Computed values

monoclinic KInSe₂ [C2/c, #15]
functional: r2SCAN meta-GGA
a: 11.543 Å
cell parameter along the b axis: 11.546 Å
c-axis length: 15.713 Å
crystallographic angle β: 100.56 °

orthorhombic Ba₅(BO₃)₃F [Pnma, #62]
functional: SCAN
a: 7.609 Å
cell parameter along the b axis: 14.791 Å
c-axis length: 10.283 Å
observed: a = 7.608, b = 14.83, c = 10.287 Å (orthorhombic, Sr5(BO3)3F type, Pnma setting, X-ray diffraction, on the paper's own axes)

half-Heusler LaPdBi
functional: r²SCAN+rVV10
ΔEf: -1.1 eV/atom

hexagonal ZrCl₃ [P6₃/mcm, #193]
functional: PBE+D3
average volume per atom: 26 A^3/atom
observed: ZrCl3 (C2/m): volume = 40.84 Å³/atom (diffraction)

α-TiPd
functional: optB88-vdW
local spin moment on Ti: 0.00 Bohr magnetons

CdSnP₂ chalcopyrite, after r2SCAN+rVV10 structural relaxation
functional: DD-RSH-CAM with spin-orbit coupling
calculated Eg (direct): 1.21 eV
observed: band gap = 1.17 eV (chalcopyrite, 298 K, direct)

B2 MgAg [Pm-3m]
functional: optB88-vdW
isotropic modulus of rigidity: 28.2 GPa
aggregate Young's modulus: 74.2 GPa
aggregate Poisson's ratio: 0.317
C11: 85.0 GPa
C12: 58.8 GPa
C13: 58.8 GPa
observed: C11 = 85.35 GPa (beta', single crystal, 200 K), C12 = 57.65 GPa (beta', single crystal, 200 K)

monoclinic Ni₃Sn₄ [C2/m, #12]
functional: r2SCAN meta-GGA
C66: 50.2 GPa